Computed values

## rhombohedral perovskite potassium niobium oxide, under 2 GPa
HSE06@PBE results
computed smallest direct gap: 4.716 eV

## Ca3PCl3 perovskite, under biaxial strain of -3% in the (001) plane
r²SCAN+rVV10 results
computed smallest direct gap: 1.876 eV

## Al2AsSb (space group P-4m2, No. 115)
GGA-PBEsol results
computed smallest direct gap: 0.619 eV

## magnesia (MgO) (space group Fm-3m, No. 225), under biaxial strain of -2.4% in the (001) plane
GW (G₀W₀@PBE) results
computed smallest direct gap: 7.486 eV
measured: unstrained MgO (rock salt, Fm-3m): band gap 7.7 eV

## B3 zinc(II) oxide, under biaxial strain of -1% in the (001) plane
GW (G₀W₀@PBE) results
computed smallest direct gap: 1.801 eV
measured: unstrained ZnO (zinc blende, F-43m): band gap 3.27 eV

## 2H-silicon carbide (space group P63mc, No. 186), under biaxial strain of -2.25% in the (10-10) plane
HSE06@PBE results
computed smallest direct gap: 4.963 eV
measured: unstrained SiC (3C, F-43m): smallest direct gap 6.0 eV (298 K)

## ZB indium(III) phosphide, under biaxial strain of -0.75% in the (111) plane
GGA-PBE results
computed smallest direct gap: 0.505 eV
measured: unstrained InP (cubic, F-43m): band gap 1.34 eV (293 K)

## BaAlGeH (space group P3m1), at 2 GPa
HSE results
computed smallest direct gap: 1.802 eV

## zinc-blende boron arsenide, under 6 GPa
GFN1-xTB (tight binding) results
computed smallest direct gap: 3.608 eV
measured: BAs (zinc blende, F-43m) at ambient pressure: smallest direct gap 4.12 eV (300 K, spectroscopic ellipsometry)

## HfBa2O4 (space group I4/mmm, No. 139)
HSE06@PBE results
computed smallest direct gap: 5.195 eV

## cadmium sulphide (CdS) (space group P63mc, No. 186), constrained to the CdSe lattice
LDA results
computed smallest direct gap: 0.645 eV
measured: unstrained CdS (P63mc): band gap 2.4 eV (bulk)

## GaAl2N3 (space group P3m1)
HSE results
computed smallest direct gap: 4.317 eV
measured: GaAl2N3 (alloy, P63mc): band gap 4.87 eV (film, optical transmittance and reflectance)

## rock-salt NaCl
GGA-PBE results
computed smallest direct gap: 4.996 eV
measured: band gap 8.9 eV

## antiperovskite Ca3NSb
PBE+D3(BJ) results
computed smallest direct gap: 0.312 eV

## LiKSe (space group P4/nmm, No. 129), under biaxial strain of -0.75% in the (110) plane
mBJ results
computed smallest direct gap: 4.584 eV

## HfSiC2 (space group P3m1), -1.6% biaxial strain in the (0001) plane
HSE06@PBE results
computed smallest direct gap: 1.729 eV

## zinc-blende GaP (space group F-43m), +1.6% biaxial strain in the (001) plane, other dimensions held
GGA-PBE results
computed smallest direct gap: 1.574 eV
measured: unstrained GaP (F-43m): smallest direct gap 2.9 eV (300 K)

## NaCl-type cesium fluoride
PBE+D3 results
computed smallest direct gap: 5.506 eV

## zinc-blende aluminium phosphide (space group F-43m, No. 216), +2% (001) biaxial strain, out-of-plane dimension fixed
GGA-PBEsol results
computed smallest direct gap: 2.761 eV
measured: unstrained AlP (zincblende, F-43m): smallest direct gap 3.62 eV (300 K, excitonic gap, photoluminescence)

## antifluorite sodium telluride, -3% axial strain in the [001] direction
GGA-PBE results
computed smallest direct gap: 2.021 eV

## w-indium(III) nitride, under biaxial strain of +1.5% in the (0001) plane
r²SCANh results
computed smallest direct gap: 0.635 eV
measured: unstrained InN (P63mc): band gap 0.7 eV (300 K, direct)

## GaBaGeH (space group P3m1, No. 156)
LDA results
remark: doubtful: the gap is so narrow that the bands may be crossed or inverted
computed smallest direct gap: 0.182 eV

## c-boron nitride, under biaxial strain of +2% in the (110) plane
GGA-PBEsol results
computed smallest direct gap: 8.190 eV
measured: BN (hexagonal (layered), P63/mmc): smallest direct gap 6.42 eV (film, 300 K, photocurrent excitation spectroscopy)

## ZnBeS2 (space group P3m1, No. 156)
GGA-PBE results
computed smallest direct gap: 3.097 eV

## cubic zinc(II) selenide, -0.8% axial strain in the [001] direction
HSE06@PBE results
computed smallest direct gap: 2.372 eV
measured: unstrained ZnSe (F-43m): band gap 2.58 eV (298 K)

## vacancy-ordered double perovskite cesium hexaiodotellurate, under 1.5 GPa
r²SCAN results
computed smallest direct gap: 1.758 eV

## spinel ZnGa2O4 (space group Fd-3m)
GLLB-SC results
computed smallest direct gap: 4.785 eV

## tetragonal zirconium dioxide, under 5 GPa
HSEsol results
computed smallest direct gap: 5.809 eV
measured: ZrO2 (tetragonal, P42/nmc): smallest direct gap 5.87 eV (film, nanostructure, 5 nm layers in Al2O3 nanolaminate, Al2O3 absorption subtracted, optical transmission and reflection)

## layered RhLiO2
AM05 results
computed smallest direct gap: 1.407 eV

## rock-salt strontium telluride (space group Fm-3m, No. 225)
revPBE results
computed smallest direct gap: 2.909 eV
measured: smallest direct gap 3.6 eV (optical spectroscopy)

## hexagonal diamond silicon (space group P63/mmc, No. 194)
HSE results
computed smallest direct gap: 1.723 eV
measured: Si (diamond, Fd-3m): smallest direct gap 3.45 eV (single crystal, onset of direct transitions)

## KSnP (space group P63mc), on the lattice of KSnAs
GW (G₀W₀@PBE) results
computed smallest direct gap: 0.950 eV